Formula & Space group & System & Functional & Result & experimental value \\
\hline
Li3BiHgS4 & Cm & - & r2SCAN+rVV10 & theoretical density 4.83 g/cm³; cohesive energy 3.16 eV per atom & - \\
rhombohedral CdIrF$_6$ & R$\bar{3}$ & - & r2SCAN meta-GGA & theoretical minimum direct band gap 0.47 eV & - \\
cubic KSbKr$_2$F$_6$ & Fm$\bar{3}$m & - & r2SCAN meta-GGA & atomic volume 21 Å3/atom & - \\
La2CrO4 & I4/mmm & - & r2SCAN+U & site magnetic moment (max.) 2.94 μ_B; saturation magnetisation μ_0M_s 0.00 T; energy of the lowest non-ferromagnetic order relative to the ferromagnetic state -92 meV per magnetic atom & - \\
tetragonal HfPdGa$_5$ & P4/mmm & - & r2SCAN meta-GGA & incompressibility 108 GPa & - \\
orthorhombic SiP$_2$ (silicon diphosphide) & Cmm2 & - & r2SCAN+rVV10 & atomic volume 18 Å3/atom & SiP2 (Pa-3): volume 15.28 Å³/atom (diffraction) \\
monoclinic CuBr$_2$ (cupric bromide) & C2/m & - & HSE06+D3 & heat of formation -0.4 eV per atom & formation enthalpy -141 kJ/mol \\
CsPdF3 & Pm-3m & - & r2SCAN meta-GGA & theoretical E$_g$ 1.9 eV & - \\
rhombohedral Ag$_3$AsS$_3$ (silver orthothioarsenite) & R3c & - & r2SCAN meta-GGA & magnetic moment per atom 0.0 μ_B/atom & - \\
orthorhombic K$_2$O$_3$(ClO$_4$) & Pmn2$_1$ & species: O2, start: crystal & r2SCAN meta-GGA & mass loss as O$_2$ in the first decomposition step 35.5 % & - \\
CsCoI3 & Pm-3m & - & r2SCAN+U & heat of formation -0.8 eV per atom & - \\
hexagonal LiMn$_4$GaSe$_6$ & P6$_3$ & - & r2SCAN meta-GGA & heat of formation -1.0 eV per atom & - \\
delafossite CuScO2 & R-3m & - & r2SCAN meta-GGA & atomic volume 13 Å3/atom & volume 12.75 Å³/atom (diffraction) \\
tetragonal Na$_{12}$Cu$_3$Se$_8$ & I$\bar{4}$m2 & - & r2SCAN+rVV10 & theoretical density 3.21 g/cm³; signed distance to the hull of all other phases (positive above) 138 meV/atom; cohesive energy 2.97 eV per atom; N(E$_F$) 0.36 per eV per atom & - \\
half-Heusler MgNiSb & F-43m & - & the RPA on formation and cohesion (on PBEsol's orbitals) & RPA formation energy -0.45 eV per atom & - \\
hexagonal SrCa$_2$(O$_2$)$_3$ & P$\bar{6}$2m & - & r2SCAN meta-GGA & magnetic moment per atom 0.0 μ_B/atom & - \\
cubic cadmium peroxide & Pa$\bar{3}$ & - & r2SCAN+rVV10 & heat of formation -0.7 eV per atom & - \\
Rb2MnPtF6 & I4/mmm & - & r2SCAN meta-GGA & heat of formation -2.5 eV per atom & - \\
tetragonal ZrSiTe (zirconium silicon telluride) & P4/nmm & - & rev-vdW-DF2 & theoretical density 6.32 g/cm³; N(E$_F$) 0.14 per eV per atom & density 6.309 g/cm³ (tetragonal, X-ray density from lattice parameters) \\
monoclinic RbAu$_2$TaSe$_4$ & P2 & - & HSE06 hybrid DFT & theoretical minimum direct band gap 2.40 eV & - \\
orthorhombic Na$_2$CaS$_2$ & Pbcn & - & r2SCAN+rVV10 & theoretical density 2.00 g/cm³; signed distance to the hull of all other phases (positive above) 153 meV/atom; cohesive energy 3.73 eV per atom & - \\
orthorhombic CaCu$_2$S$_2$ & Pnnm & - & r2SCAN meta-GGA & heat of formation -1.1 eV per atom & - \\
rhombohedral MgZn$_2$P$_2$ & R3m & - & r2SCAN+rVV10 & theoretical density 3.78 g/cm³; cohesive energy 2.89 eV per atom & - \\
NaInF4 & Cmmm & - & HSE06 hybrid DFT & theoretical minimum direct band gap 6.89 eV; theoretical density 4.04 g/cm³; signed distance to the hull of all other phases (positive above) 3 meV/atom & - \\